Simulation summary

1. monoclinic Al2BeO4 [P21/m]: DFT-PBE conduction-band effective mass 0.43 m₀
2. rhombohedral InAgS2 [R-3m]: HSE06@PBE (remark: doubtful: the step to a band edge, which was taken from another method's bands, may not hold here) computed smallest direct gap 1.090 eV [measured: InAgS2 (chalcopyrite, I-42d): band gap 1.87 eV (300 K)]
3. trigonal CrMo3S4Se4 [P3m1], Sb_Mo defect (next to 6 S), 1 of 9 replaced: DFT-PBE (remark: doubtful: it includes the strain energy of another functional's geometry) substitutional energy 4.98 eV
4. Sr2PdO3 [Immm], neutral Sr interstitial, 30-atom cell, from the pure elements: DFT-PBE energy of formation 1.81 eV
5. (010) orthorhombic Mo3W2Ta surface [Cmm2], 6.7 Å thick layer: vdW-DF-cx electronic DOS in a window of about ±0.2 eV centered on the Fermi energy 0.860 states/eV per atom
6. hexagonal HfSe2 [P63/mmc], 2D sheet, 4 ML: PBE+D3(BJ) (remark: doubtful: the gap is so narrow that the bands may be crossed or inverted) computed smallest direct gap 0.850 eV [measured: bulk HfSe2 (1T, P-3m1): smallest direct gap 2.02 eV (reflectivity)]
7. (110) tetragonal InScN2 surface [P4/mmm], 11.5 Å thick layer: r2SCAN+SOC (remark: doubtful: it includes the strain energy of another functional's geometry) surface energy 1.15 J/m^2
8. (001) orthorhombic Cu2Co3 surface [Immm], 19.0 Å thick layer: vdW-DF-cx vacuum work function 4.33 eV
9. AgLi, (110)-oriented film, roughly 13 Å in thickness, outermost Li sites occupied by Hf: DFT-PBE vacuum work function 3.86 eV
10. tetragonal TiZr2HfO8 [I-4], Bi_Hf defect, 1 of 4 replaced: DFT (r2SCAN) unit cell dimension a 5.053 Å, unit-cell parameter c 10.51 Å, mean dopant–neighbour distance over the 4 closest atoms 2.166 Å, ΔV/V (per-atom volumes) 1.478 %
11. (100) monoclinic Al2B3N5 surface [C2], 6.3 Å thick layer: DFT-PBE E_vac − E_CBM 2.48 eV
12. Si, (001)-oriented film, roughly 10 Å in thickness, outermost Si sites occupied by Pb: DFT (LDA) vacuum work function 3.98 eV
13. wurtzite CdS [P63mc]: HSE06@PBE computed VBM–CBM gap 2.11 eV [measured: band gap 2.42 eV (wurtzite, at Γ)]
14. monoclinic Zn5Mg3S8 [Pm], neutral Va_Mg defect (site 3 of 3), simulation box of 32 atoms: DFT (r2SCAN) largest local spin magnetic moment μ_spin 0.388 μ_B
15. tetragonal Ga3P2As [P-4m2], neutral P_As defect, 24-atom supercell, referenced to the pure elements: PBE+D3(BJ) (remark: doubtful: it includes the strain energy of another functional's geometry) energy of formation -0.25 eV
16. tetragonal LiOH [P4/nmm], 2D sheet, 2 ML: rev-vdW-DF2 E_vac − E_CBM 1.53 eV
17. Ge2PbC3 [P3m1], neutral Ge vacancy (site 1 of 2), 24-atom cell, from the pure elements: TPSS (remark: doubtful: it includes the strain energy of another functional's geometry) energy of formation -0.01 eV
18. (11-20) trigonal AlGa2N3 surface [P3m1], 7.9 Å thick layer: HSE06@PBE computed smallest direct gap 3.080 eV [measured: AlGa2N3 (alloy, P63mc): band gap 4.09 eV (film, photoluminescence peak)]
19. (010) monoclinic BaN2 surface [C2/c], 4.4 Å thick layer: DFT (r2SCAN) computed VBM–CBM gap 0.00 eV
20. spinel Rh2MgO4 [Fd-3m], Au_Mg defect, 1 of 8 replaced: DFT-PBE substitutional energy 5.91 eV
21. rhombohedral Hg4Cd4Te3SSe4 [R3m]: DFT-PBEsol computed VBM–CBM gap 0.00 eV
22. AuCuSn2 [P-3m1]: PET-MAD-S 1.6 (machine-learned potential) softest optical mode frequency at q = 0 (negative if unstable) 69.66 1/cm
23. tetragonal LaSiGeTaO8 [I-4m2]: DFT-PBEsol V/N 12.2 Å^3/atom
24. cubic Ga4As3P [P-43m]: PET-OMat-S (machine-learned potential) ΔEf -0.35 eV per atom